Simulation summary

When ilmenite-type LN in R-3, no. 148 is calculated with SCAN+rVV10, the heat of formation is -2.88 eV atom⁻¹. In experiments on LiNbO3 (rhombohedral, R3c), the formation enthalpy is -1342 kJ/mol (powder, 298 K, oxide melt solution calorimetry with thermochemical cycle).
When GdSc2ZnN in P4/mmm, no. 123 is calculated with DFT-r2SCAN, the cell volume per atom is 18.7 A^3/atom.
When CuFeCoSnGe in Pmma, no. 51 (90-degree spiral spin configuration) is calculated with DFT-HSE06, the calculated E_gap is 0.00 eV.
We ran DFT-HSE06 on Co3Ni in Pmmn, no. 59 and found that its average DOS within approximately ±0.2 eV of the Fermi level is 0.371 states/eV per atom, its degree of spin polarisation around E_F is -49.09 % and its largest local spin magnetic moment μ_spin is 2.061 μ_B.
When CrSeS in P3m1, no. 156 (fixed VSeS cell) is calculated with SCAN+rVV10, the average DOS within approximately ±0.2 eV of the Fermi level is 0.452 states/eV per atom, the average Fermi velocity is 3.990 10⁵ m/s, the degree of spin polarisation around E_F is 65.59 % and the largest local spin magnetic moment μ_spin is 2.705 μ_B.
We ran SevenNet-l3i5 (machine-learned potential) on Ca2Pd3Ga in R-3m, no. 166 and found that its wavenumber of the lowest-lying optical phonon at the Brillouin zone centre (negative if imaginary) is 58.78 cm⁻¹.
We ran MACE-MPA-0 (machine-learned potential) on hexagonal lanthanum oxysulfide in P-3m1, no. 164 (under biaxial strain of +3% in the (0001) plane) and found that its strain energy is 15.91 meV atom⁻¹ and its average in-plane stress (tensile positive) is 4.020 GPa.
We ran OFR2 on ZrCo5 in F-43m (-3.6% uniaxial strain along [111]) and found that its average DOS within approximately ±0.2 eV of the Fermi level is 1.119 states/eV per atom, its degree of spin polarisation around E_F is -71.46 % and its largest local spin magnetic moment μ_spin is 1.692 μ_B.
When ordered Sc4Pt2CuZn0.5Cd0.5 in P2/m, no. 10 (-2.4% equibiaxial strain in (001), other strain components zero) is calculated with DFT-r2SCAN, the average DOS within approximately ±0.4 eV of the Fermi level is 0.563 states/eV per atom and the average in-plane stress (tensile positive) is -7.360 GPa.
When C6H14P4O4Te2 in P-1 is calculated with DFT (LDA), the hole effective mass m_h* harmonically averaged over directions is 1.894 m_0.
We ran PBEsol+SOC on Co2AgCu2In in P-6m2, no. 187 and found that its total magnetic moment per atom is 0.46 μB per atom.
When rock-salt ScP in Fm-3m is calculated with MACE-MPA-0 (machine-learned potential), the Voigt–Reuss–Hill shear modulus is 72.95 GPa, the Young's modulus E in the Hill approximation is 175.9 GPa, the second-order elastic constant C11 is 233.6 GPa, the second-order elastic constant C12 is 32.44 GPa, the second-order elastic constant C44 is 58.70 GPa and the isotropic Poisson ratio (VRH) is 0.205.
When NaCl-type tin(II) sulfide is calculated with DFT-HSE06 (remark: doubtful: it includes the strain energy of another functional's geometry), the heat of formation is -0.33 eV atom⁻¹. Experiment gives SnS (Pnma) a formation enthalpy of -23 kcal/mol.
When Hf2GeSiO8 in P-4m2 (+0.5% biaxial strain in the (001) plane) is calculated with HSE06@PBE, the calculated E_gap is 4.38 eV.
When BaZrPbO5 in C2/c, no. 15 (under biaxial strain of -1% in the (100) plane) is calculated with DFT-r2SCAN, the hole effective mass m_h* harmonically averaged over directions is 0.746 m_0, the strain energy is 2.454 meV atom⁻¹ and the average in-plane stress (tensile positive) is -2.072 GPa.
We ran DFT-PBEsol on Ba3FeSb2O6 in P-3m1, no. 164 and found that its heat of formation is -1.88 eV atom⁻¹.
We ran LAK on CsRb2MnO4 in I-42m, no. 121 (at a pressure of 0.5 GPa) and found that its total magnetic moment per atom is 0.25 μB per atom.
We ran N12-SX on CoPd2NiSi4 in Pm and found that its average DOS within approximately ±0.2 eV of the Fermi level is 0.165 states/eV per atom.
When CuMnO2 in P-1, no. 2 is calculated with DFT-PBEsol, the conduction-band effective mass is 0.83 m_0.
We ran DFT-HSE06 on Hf4Ru5In in P4/mmm, no. 123 and found that its bulk modulus is 207 GPa.
When Cs2PbF2Cl4 in I4/mmm is calculated with PBEsol+D3, the cell volume per atom is 28.1 A^3/atom.
When HfCrRuAl in F-43m, no. 216 (under biaxial strain of +2.4% in the (111) plane) is calculated with SevenNet-0 (machine-learned potential), the strain energy is 11.81 meV atom⁻¹ and the average in-plane stress (tensile positive) is 5.243 GPa.
When VRuCoGa in P4mm, no. 99 is calculated with DFT-PBEsol, the aggregate compressional wave velocity V_P is 5.635 km/s, the transverse sound velocity v_t of the polycrystalline aggregate is 2.893 km/s and the Debye temperature (elastic) is 416.6 K.
We ran AM05 on ordered Nb3Al0.5Ga0.5 in Pm-3, no. 200 and found that its heat of formation is -0.20 eV atom⁻¹.